HISS predicts that LaAu4Pb3 (P4/mmm) has a volume of 25.6 Å³ per atom.
DFT (r2SCAN) gives SnHfS2Te2 (No. 74) a volume of 28.1 Å³ per atom.
vdW-DF2 predicts that Hf5Te4 (No. 87) has a volume of 26.5 Å³ per atom.
BEEF-vdW gives BiGa2Ag3Se6 (No. 12) a volume of 23.1 Å³ per atom.
As measured, AlCuS2 (I-42d) has a volume of 18.38 Å³/atom (diffraction). DFT (r2SCAN) predicts that AlCuS2 (No. 1) has a volume of 18.4 Å³ per atom.
DFT (PBEsol) predicts that triple perovskite Nb2CoBa3O9 has a volume of 13.3 Å³ per atom.
PET-OMAD-S (machine-learned potential) gives SnZnGePAs (No. 1) ((001) plane strained biaxially by -1%) a volume of 21.2 Å³ per atom.
DFT (r2SCAN) predicts that NiPtRhCo (No. 47) has a volume of 13.0 Å³ per atom.
CHGNet 0.3.0+D3(BJ) (machine-learned potential) gives HfZr2S5Te (P1) (+2% biaxial strain in the (001) plane) a volume of 23.8 Å³ per atom.
EAM (force field) gives Co7Pd3 (No. 12) a volume of 12.5 Å³ per atom.
PET-OMAD-S (machine-learned potential) predicts that GaInTi6N2 (No. 123) has a volume of 13.8 Å³ per atom.
PET-OMat-S (machine-learned potential) predicts that RuNb8 (No. 139) has a volume of 17.8 Å³ per atom.
vdW-DF3-opt2 gives HfSi5N8 (I-4) a volume of 10.6 Å³ per atom.
As measured, unstrained ZnTe (F-43m) has a volume of 28.08 Å³/atom (diffraction). bond-order (force field) predicts that ZnTe (No. 181) ((10-10) plane strained biaxially by -1%) has a volume of 24.4 Å³ per atom.
DFT-LDA gives ZnPd2Co (No. 99) a volume of 12.7 Å³ per atom.
PET-OMat-S (machine-learned potential) gives Pt6Pd2Ru (No. 71) a volume of 15.3 Å³ per atom.
DFT (PBEsol) predicts that Cd2Zn2SeTe3 (Fmm2) (C2 order) has a volume of 29.4 Å³ per atom.
DFT (r2SCAN) gives Mg2Hf2Pt4SbAs3 (C2) (-2.4% biaxial strain in the (001) plane) a volume of 19.1 Å³ per atom.
PBEsol+D3(BJ) gives BiGaCd2O6 (No. 146) a volume of 12.3 Å³ per atom.
DFT (PBEsol) predicts that Ag5Cu (No. 65) has a volume of 15.8 Å³ per atom.
Experiment gives MoGe2 (Pnma) a volume of 15.65 Å³/atom (diffraction). DFT (PBEsol) predicts that β-MoGe2 (I4/mmm) has a volume of 14.8 Å³ per atom.
Experimentally, unstrained NbBiO4 (P-1) has a volume of 13.55 Å³/atom (diffraction). DFT (r2SCAN) predicts that NbBiO4 (No. 2) ((010) plane strained biaxially by +0.5%) has a volume of 13.8 Å³ per atom.
DFT (PBEsol) predicts that CuAu3Re (No. 15) ((100) plane strained biaxially by -2%) has a volume of 15.3 Å³ per atom.
DFT (PBEsol) gives Ni2Pd2CoMn (No. 10) (under uniaxial strain of -1.5% in the [010] direction) a volume of 12.2 Å³ per atom.
PET-MAD-S 1.6+D3(BJ) (machine-learned potential) gives C6H5FN2 (No. 2) (4.5 GPa) a volume of 8.2 Å³ per atom.
DFT (PBEsol) gives MoTlOF2 (Imma) (Imma order) a volume of 14.3 Å³ per atom.
DFT (PBEsol) predicts that SnBaK2I6 (No. 146) (2 GPa) has a volume of 41.4 Å³ per atom.
DFT (PBEsol) predicts that RbSeO2F (No. 11) ((001) plane strained biaxially by +0.8%) has a volume of 20.2 Å³ per atom.
DFT (PBEsol) gives BaIr (Pnma) a volume of 29.8 Å³ per atom.
r2SCAN+SOC predicts that PdZr6Se2 (No. 189) (15 GPa) has a volume of 18.3 Å³ per atom.
SevenNet-l3i5 (machine-learned potential) predicts that B4P3As (No. 38) has a volume of 12.3 Å³ per atom.
PET-OMAD-S (machine-learned potential) gives B3Al4As6Bi (No. 44) a volume of 19.6 Å³ per atom.